{"formula": "NbHf7Si8", "sg": "Pmmm", "xc": "MS2", "remark": "doubtful: it includes the strain energy of another functional's geometry", "energy of formation [eV/atom]": -0.36}
{"formula": "Hf₂GeO₆", "sg": "#71", "xc": "r²SCAN", "lowest optical phonon at the zone centre (negative if imaginary) [cm⁻¹]": -302.2}
{"formula": "NaSbHf₂O₆", "sg": "#121", "xc": "PET-OMat-S (machine-learned potential)", "volume [Å³/atom]": 13.2}
{"formula": "Sr₂InVS₆ (strontium indium vanadium sulfide)", "sg": "#25", "xc": "PBEsol", "lattice constant a [Å]": 4.385, "lattice constant b [Å]": 8.344, "lattice constant c [Å]": 6.522, "density [g/cm³]": 3.711, "mean distance to the nearest neighbour [Å]": 2.440}
{"formula": "AlN (aluminum nitride)", "sg": "#194", "case": "under uniaxial strain of -0.75% in the [112̄0] direction", "xc": "MEAM (force field)", "volume [Å³/atom]": 8.9, "experimental value": "unstrained AlN (P63mc): volume 10.43 Å³/atom (diffraction)"}
{"formula": "BaCdMgTeO6", "sg": "F-43m", "xc": "PBE", "volume [Å³/atom]": 13.0}
{"formula": "rock-salt SnTe", "sg": "Fm-3m", "xc": "TPSS", "longitudinal speed of sound in a polycrystal [km/s]": 3.554, "transverse speed of sound in a polycrystal [km/s]": 2.102, "elastic Debye temperature [K]": 217.1, "experimental value": "longitudinal speed of sound 3005 m/s, transverse speed of sound 1838 m/s, Debye temperature 150 K (rock salt, 300 K)"}
{"formula": "Sc₃YAl₂N₆ (scandium yttrium aluminum nitride)", "sg": "#25", "xc": "WC", "theoretical band gap [eV]": 0.43}
{"formula": "Be2Gd5Ru3", "sg": "I213", "xc": "PBE+U", "lattice constant a [Å]": 9.484}
{"formula": "Ni", "sg": "Fm-3m", "xc": "EAM (force field)", "bulk modulus [GPa]": 181, "experimental value": "bulk modulus 183 GPa (isothermal)"}
{"formula": "NaLaTi₂O₆ (sodium lanthanum titanium oxide)", "sg": "#123", "xc": "PBE", "remark": "doubtful", "hole mass (harmonic mean over directions) [m_e]": 1.267}
{"formula": "BaSi₂ (barium silicide)", "sg": "#191", "xc": "r²SCAN+D3(BJ)", "lowest optical phonon at the zone centre (negative if imaginary) [cm⁻¹]": -85.60}
{"formula": "Ga₂AlN₂Sb", "sg": "#156", "xc": "r²SCAN", "energy of formation [eV/atom]": -0.50}
{"formula": "Sc5Pb3", "sg": "P63/mcm", "xc": "optB88-vdW", "density of states within about 0.4 eV of the Fermi level [states/eV per atom]": 0.783}
{"formula": "Ge₃HfO₈", "sg": "#71", "xc": "PBEsol", "hole mass (harmonic mean over directions) [m_e]": 1.522}
{"formula": "InOBr", "sg": "Pmmn", "xc": "PET-OMat-S+D3(BJ) (machine-learned potential)", "lowest optical phonon at the zone centre (negative if imaginary) [cm⁻¹]": 43.41}
{"formula": "ordered Ba₀.₅Ca₀.₅ZrO₃", "sg": "#123", "xc": "PBE", "density [g/cm³]": 5.159, "mean distance to the nearest neighbour [Å]": 2.250, "lattice constant a [Å]": 4.187, "lattice constant c [Å]": 8.370, "mean distance from the Ca site to its 12 nearest neighbours [Å]": 2.917}
{"formula": "TaWN₂ (tantalum tungsten nitride)", "sg": "#25", "xc": "PBE", "volume [Å³/atom]": 10.6}
{"formula": "Sr₂ZnTeO₆", "sg": "#12", "xc": "PBEsol", "mean distance from the Zn site to its 6 nearest neighbours [Å]": 2.083}
{"formula": "HfZrSn2S8", "sg": "P3m1", "xc": "PET-OMAD-S+D3(BJ) (machine-learned potential)", "lowest optical phonon at the zone centre (negative if imaginary) [cm⁻¹]": 20.00}
{"formula": "wurtzite Si₀.₅Ge₀.₅", "xc": "PBE", "volume [Å³/atom]": 21.9}
{"formula": "WSeS", "sg": "#164", "xc": "PBE+D3(BJ)", "volume [Å³/atom]": 18.6}
{"formula": "K₄ZnP₂ (potassium zinc phosphide)", "sg": "#20", "case": "(001) plane strained biaxially by +4.5%, remaining dimensions unchanged", "xc": "r²SCAN", "energy relative to the unstrained cell [meV/atom]": 16.45, "mean in-plane stress, positive in tension [GPa]": 1.759}
{"formula": "FePt₃ intermetallic", "sg": "#123", "case": "(001) plane strained biaxially by +2.25%, remaining dimensions unchanged", "xc": "PBEsol", "mean distance to the nearest neighbour [Å]": 2.754, "shortest distance from Pt to its first shell of neighbours [Å]": 2.754, "longest distance from Pt to its first shell of neighbours [Å]": 2.800}
{"formula": "TaWMoP₃ (tantalum tungsten molybdenum phosphide)", "sg": "#156", "xc": "PBEsol", "volume [Å³/atom]": 14.6}
{"formula": "zinc-blende InP", "sg": "F-43m", "xc": "GW (G0W0@PBE)", "theoretical smallest direct gap [eV]": 1.195, "experimental value": "band gap 1.35 eV (300 K)"}
{"formula": "BiSbSTe₂", "case": "nanosheet, under an in-plane biaxial strain of +1%", "xc": "TPSS", "electron affinity [eV]": 4.60}
{"formula": "Pt3Ni3Sn2", "sg": "P-4m2", "case": "-1.6% uniaxial strain along [110]", "xc": "PET-MAD-S 1.6 (machine-learned potential)", "volume [Å³/atom]": 14.5}
{"formula": "ordered SnS₀.₅Se₁.₅", "case": "nanosheet", "xc": "PET-OMAD-S (machine-learned potential)", "energy of formation [eV/atom]": -0.35}
{"formula": "AgInTeSe", "sg": "I212121", "xc": "PBE", "density [g/cm³]": 5.584, "mean distance to the nearest neighbour [Å]": 2.711, "lattice constant a [Å]": 6.347, "lattice constant b [Å]": 6.427, "lattice constant c [Å]": 12.52, "mean distance from the Te site to its 4 nearest neighbours [Å]": 2.812}
{"formula": "BiSbTe₃", "case": "nanosheet", "xc": "HSE06@PBE", "theoretical band gap [eV]": 1.17}
{"formula": "Ba2ZrNbO6", "sg": "P4/mmm", "case": "-4.5% uniaxial strain along [001]", "xc": "revPBE", "volume [Å³/atom]": 14.5}